Formula & Symmetry & Case & Functional & Result & measured \\
\hline
BaSrNb2O6 & Fm-3m, #225 & - & PBEsol & DOS within ~0.2 eV of E_F 0.237 states/eV per atom & - \\
InS & Pnnm, #58 & +0.5% (100) biaxial strain & RS-DDH & theoretical band gap E_g 2.07 eV & unstrained InS (orthorhombic, Pnnm): band gap = 2.11 eV (single crystal, 10 K, optical absorption) \\